{"formula": "sodium antimonide (NaSb)", "sg": "P4/mmm", "case": "constrained to the NaBi lattice", "xc": "AM05", "calculated band gap E_g [eV]": 0.00, "expt.": "unstrained NaSb (P21/c): band gap = 0.82 eV"}
{"formula": "cesium platinum selenide (CsPt2Se3)", "sg": "R-3m", "case": "(10-10) in-plane biaxial strain of +2%", "xc": "DFT (LDA)", "atomic volume [Å3/atom]": 27.7}
{"formula": "Ge2N2O", "sg": "Imm2", "case": "+1.5% strain applied along the [010] axis", "xc": "PBEsol+D3(BJ)", "m_e* [m0]": 0.33}
{"formula": "ZrNbN2", "sg": "P4/mmm", "xc": "PET-OMat-S (machine-learned potential)", "formation energy from the elements [eV per atom]": -1.36}
{"formula": "TiSi2O6", "sg": "C2", "case": "(001) in-plane biaxial strain of +0.75%", "xc": "r2SCAN+D3(BJ)", "atomic volume [Å3/atom]": 14.0}
{"formula": "Na2TaNbO6", "sg": "R3", "case": "+3% biaxial strain in the (0001) plane", "xc": "DFT-r2SCAN", "atomic volume [Å3/atom]": 12.4}
{"formula": "manganese ruthenium platinum nitride (Mn6RuPtN2)", "sg": "P4/mmm", "xc": "DFT-PBE", "remark": "doubtful", "atomic volume [Å3/atom]": 11.7}
{"formula": "lanthanum yttrium ruthenium silicide (LaYRu6Si4)", "sg": "Pmmm", "case": "(010) in-plane biaxial strain of -3%", "xc": "DFT-PBEsol", "a [Å]": 3.512, "unit cell dimension b [Å]": 5.701, "unit-cell parameter c [Å]": 9.293, "density [g cm⁻³]": 8.446, "average nearest-neighbour interatomic distance [Å]": 2.484, "minimum first-shell distance around Si [Å]": 2.346}
{"formula": "Bi3Te2S", "sg": "P-3m1", "case": "(0001) in-plane biaxial strain of -2.4%", "xc": "PBE+D3(BJ)", "atomic volume [Å3/atom]": 30.6}
{"formula": "tungsten vanadium carbide (WVC2)", "sg": "Pmm2", "xc": "DFT-PBE", "density of states within about 0.2 eV of the Fermi energy [states/eV per atom]": 0.724, "average band velocity magnitude at E_F [10⁵ m/s]": 3.020}
{"formula": "NaHNb2O6", "sg": "R3", "xc": "DFT-PBEsol", "calculated band gap E_g [eV]": 2.69}
{"formula": "MnSiN2", "sg": "Cm", "case": "-1.5% uniaxial strain along [001]", "xc": "DFT-PBEsol", "distance from Si to its farthest first-shell neighbor [Å]": 1.759, "mean lateral strain ε_lat [%]": 0.291}
{"formula": "zirconium telluride (ZrTe2)", "case": "2D slab, uniaxial ε = +0.5% along the shortest lattice translation", "xc": "CHGNet 0.3.0 (machine-learned potential)", "remark": "without LO-TO splitting", "highest-frequency Γ mode without LO–TO splitting [cm^-1]": 122}
{"formula": "GeMoCSn", "sg": "Pmm2", "xc": "DFT-PBE", "atomic volume [Å3/atom]": 20.0}
{"formula": "calcium lead titanium oxide (CaPbTi2O6)", "sg": "P4/mmm", "xc": "PBEsol+U", "atomic volume [Å3/atom]": 12.0}
{"formula": "Sn3STe2", "sg": "P-3m1", "case": "P-3m1 chemical order, 33% hetero-pairs", "xc": "DFT (LDA)", "atomic volume [Å3/atom]": 27.8}
{"formula": "lanthanum rhodium indium antimonide (LaRh2InSb)", "sg": "I4mm", "xc": "DFT-PBEsol", "density of states within about 0.2 eV of the Fermi energy [states/eV per atom]": 0.699}
{"formula": "indium aluminum antimonide (InAl2Sb3)", "sg": "Cm", "case": "Cm chemical order, 44% hetero-pairs", "xc": "vdW-DF", "remark": "doubtful: it includes the strain energy of another functional's geometry", "formation energy from the elements [eV per atom]": -0.23}
{"formula": "MnFe2Ni9 intermetallic", "sg": "P-3m1", "case": "(0001) in-plane biaxial strain of -1.5%", "xc": "DFT-r2SCAN", "density of states within about 0.4 eV of the Fermi energy [states/eV per atom]": 0.537, "spin polarisation of the electronic states near the Fermi level [%]": -45.74, "maximum local spin moment [Bohr magnetons]": 3.553}
{"formula": "tantalum iron sulfide (Ta4FeS8)", "sg": "F-43m", "xc": "PET-OMat-S (machine-learned potential)", "remark": "without LO-TO splitting", "highest-frequency Γ mode without LO–TO splitting [cm^-1]": 409}
{"formula": "LiAsO2", "sg": "R-3m", "xc": "MACE-MPA-0 (machine-learned potential)", "remark": "without LO-TO splitting", "highest-frequency Γ mode without LO–TO splitting [cm^-1]": 422}
{"formula": "Ge2In2STe4", "sg": "Cm", "case": "at 4 GPa", "xc": "DFT-r2SCAN", "distance from S to its farthest first-shell neighbor [Å]": 2.903, "volumetric strain [%]": -12.97}
{"formula": "PdCuP", "sg": "P-62m", "xc": "PET-OMat-S (machine-learned potential)", "isotropic shear modulus μ (Hill approximation) [GPa]": 14.82, "Hill-averaged Young's modulus [GPa]": 42.97, "C11 [GPa]": 180.1, "C12 [GPa]": 128.5, "C13 [GPa]": 125.3, "C33 [GPa]": 171.8}
{"formula": "MgGeNAs", "sg": "P3m1", "xc": "DFT-r2SCAN", "min. optical phonon freq. at Γ (imag. as negative) [cm^-1]": 131.2}
{"formula": "RhCu2Al3 intermetallic", "sg": "Fmm2", "case": "under an applied pressure of 5 GPa", "xc": "PET-OMat-S (machine-learned potential)", "atomic volume [Å3/atom]": 13.6}
{"formula": "strontium hafnium zirconium oxide (Sr2HfZrO6)", "sg": "P4/mmm", "case": "under an applied pressure of 10 GPa", "xc": "DFT-PBEsol", "calculated lowest direct band-gap energy E_dir [eV]": 3.639}
{"formula": "MoWSSe3", "sg": "P3m1", "xc": "rev-vdW-DF2", "calculated lowest direct band-gap energy E_dir [eV]": 0.975}
{"formula": "orthorhombic perovskite MgGeO3", "case": "(001) in-plane biaxial strain of +1%", "xc": "SevenNet-l3i5 (machine-learned potential)", "atomic volume [Å3/atom]": 9.7, "expt.": "unstrained MgGeO3 (C2/c): volume = 10.88 Å³/atom (293 K, diffraction)"}
{"formula": "Ba2HfZrO6", "sg": "Fm-3m", "case": "at 3 GPa", "xc": "DFT (LDA)", "m_e* [m0]": 0.46}
{"formula": "barium aluminum hafnium oxide (BaAl2HfO6)", "sg": "P4/mmm", "case": "under an applied pressure of 5 GPa", "xc": "revTPSS", "atomic volume [Å3/atom]": 10.2}
{"formula": "trigonal Te", "sg": "P3221", "xc": "DFT-PBE", "bulk elastic modulus [GPa]": 21, "expt.": "bulk modulus = 19.4 GPa (trigonal chain structure, high-pressure x-ray diffraction)"}
{"formula": "Si11GeN16", "sg": "P1", "xc": "DFT-r2SCAN", "atomic volume [Å3/atom]": 10.6}